Simulation summary

Meep, on r2SCAN gives Y4Si3 (space group I-43d) (gap: HSE06) a mask's best-focus shift between two pitches of 7.2 nm and a dense-line contrast of the mask of 94.2 %.

AMSET without the carriers' screening of phonons (r2SCAN's bands fitted to HSE06's, with spin-orbit coupling) predicts that AgInTeSe (space group I212121) has a polar optical phonon (POP) fraction of intrinsic hole scattering at 300 K of 92 %, an AMSET p-type PF_best/PF_worst at 300 K and the optimal doping for the best axis of 1.0, a peak thermoelectric power factor (PF) for holes along the most favorable axis calculated with AMSET at 300 K of 9.4 μW/(cm K²), an AMSET electrical conductivity at 300 K for a hole concentration of 10¹⁹ cm⁻³ of 66 S/cm and a hole mobility at p = 10¹⁹ cm⁻³ and 300 K (AMSET) of 41 cm²/Vs.

HSE gives WSeS (space group Pnma) a computed band-gap energy of 1.55 eV. Measurements on WSeS (P3m1) find an optical gap of 1.9 eV (film, 1 layer, 0 K, photoluminescence).

ensemble Monte Carlo (on r2SCAN's valleys corrected by HSE06) predicts that CdSc2S4 (space group Fd-3m) has a relative decrease in electron velocity between the peak-velocity field and twice that field of 32 %, a peak electron drift velocity of 1.592 10⁷ cm/s, a field strength at which the electron drift velocity rises to 90% of its maximum of 120 kV/cm, an electron drift mobility in the field direction from Monte Carlo simulation of 230 cm²/Vs, an electron peak-velocity field of 150 kV/cm and a mean electron energy ⟨E⟩ (F = 100 kV/cm) of 0.108 eV.

r²SCAN gives Ca4ReN4 (space group P-1) a formation energy of -0.93 eV/atom.

GGA-PBEsol gives tetragonal Fe5Al4 (space group No. 139) an average transport spin polarization P (phonon scattering only) of 62 %, a max. current spin polarization P_max over all directions (e–ph scattering only) of 64 %, a magnitude of the mean phonon-limited current spin polarization of 62 % and a smallest principal value of the phonon-limited resistivity tensor at 300 K of 23.41 μΩ cm.

phonons alone in r2SCAN, at 300 K predicts that hexagonal YGa2 (space group No. 191) has a conduction-electron mean free path at 300 K calculated with r2SCAN plus any correction for spin-orbit interaction of 6.1 nm and a phonon-limited electrical resistivity at 300 K (r2SCAN, including any spin-orbit correction) of 27.73 μΩ cm.

r²SCAN predicts that a (100) slab of monoclinic Ag2SiSe3 (space group No. 14) has a surface energy per unit area of 0.27 J m⁻².